Computed values

Q: What does r2SCAN give for a neutral Cu-site vacancy (VCu) in 2H-copper indium oxide (32-atom supercell)?
A: The calculated widest gap near the Fermi level is 0.791 eV and the calculated gap between filled and empty levels is 0.000 eV.

Q: What does HSE06 give for a substitutional Ag impurity at the Zn site (AgZn) in Mg2ZnO3 (P-3m1) (1 out of 4)?
A: The calculated widest gap near the Fermi level is 2.617 eV, the calculated gap between filled and empty levels is 0.000 eV, the net spin moment of the cell is 1 μB and the largest spin moment on one atom is 0.408 μB.

When undoped AlAs (zincblende, F-43m) is measured, the band gap is 2.15 eV (298 K).
Task: estimate the PBE result for a substitutional P impurity at the As site (PAs) in B3 aluminum arsenide (1 out of 16).
Answer: calculated widest gap near the Fermi level 1.461 eV and calculated gap between filled and empty levels 1.461 eV

Task: estimate the LDA result for Sc3InAlN5 (Cm).
Answer: calculated widest gap near the Fermi level 0.820 eV and calculated gap between filled and empty levels 0.820 eV

Q: What does TPSS give for a substitutional Cd impurity at the In site (CdIn) (site 2 of 3) in In3GaAl2Sb6 (Cm) (dopant: Cd, 11.1%)?
A: The calculated widest gap near the Fermi level is 0.235 eV and the calculated gap between filled and empty levels is 0.000 eV.

Q: What does PBE give for ScGa2AlO6 (R3)?
A: The calculated widest gap near the Fermi level is 4.007 eV and the calculated gap between filled and empty levels is 4.007 eV.

Q: What does HSE06@PBE give for a substitutional Ge impurity at the Si site (GeSi) in disilicon dinitride oxide (Cmc2_1) (1 out of 12)?
A: The calculated widest gap near the Fermi level is 6.084 eV and the calculated gap between filled and empty levels is 6.084 eV.

Q: What does PBEsol give for a substitutional Si impurity at the Sb site (SiSb) in a sheet of BiSbTe3 (+0.8% in-plane biaxial strain, 25% Si doping) (remark: doubtful: the moment doesn't fit the electron count, so bands are partly filled on this k-mesh)?
A: The calculated widest gap near the Fermi level is 0.253 eV and the calculated gap between filled and empty levels is 0.000 eV.

Q: What does PBE give for a neutral Sn-site vacancy (VSn) in Zn2SnSiO6 (R3) (40-atom supercell) (remark: doubtful: the moment doesn't fit the electron count, so bands are partly filled on this k-mesh)?
A: The calculated widest gap near the Fermi level is 2.174 eV and the calculated gap between filled and empty levels is 0.000 eV.

Q: What does r2SCAN give for GeSi5N8 (I-4)?
A: The calculated widest gap near the Fermi level is 4.092 eV and the calculated gap between filled and empty levels is 4.092 eV.

Task: estimate the rev-vdW-DF2 result for a substitutional I impurity at the Se site (ISe) in WMo3Se2Te6 (P-6m2) (1 out of 6) (remark: doubtful: the moment doesn't fit the electron count, so bands are partly filled on this k-mesh).
Answer: calculated widest gap near the Fermi level 0.313 eV and calculated gap between filled and empty levels 0.000 eV

In the lab, undoped AlP (sphalerite, F-43m) shows a band gap of 2.5 eV (298 K).
Q: What does PBE give for a substitutional Se impurity at the P site (SeP) in zinc-blende aluminum phosphide (1 out of 27)?
A: The calculated widest gap near the Fermi level is 1.635 eV and the calculated gap between filled and empty levels is 0.000 eV.

In experiments on undoped Li2O (Fm-3m), the band gap is 8.0 eV.
Task: estimate the PBEsol result for a neutral O vacancy in Li2O (Fm-3m) (48-atom cell).
Answer: calculated widest gap near the Fermi level 2.608 eV and calculated gap between filled and empty levels 2.182 eV

Task: estimate the r2SCAN result for a substitutional P impurity at the S site (PS) (site 3 of 3) in Sn2S3Se (Imm2) (1 out of 12).
Answer: calculated widest gap near the Fermi level 0.451 eV and calculated gap between filled and empty levels 0.451 eV

Task: estimate the PBEsol result for a substitutional Pb impurity at the Ti site (PbTi) in lithium orthotitanate (Cmcm) (1 out of 4).
Answer: calculated widest gap near the Fermi level 2.693 eV and calculated gap between filled and empty levels 2.693 eV

Q: What does LDA give for Ga5AlPAs5 (P3m1)?
A: The calculated widest gap near the Fermi level is 0.675 eV and the calculated gap between filled and empty levels is 0.675 eV.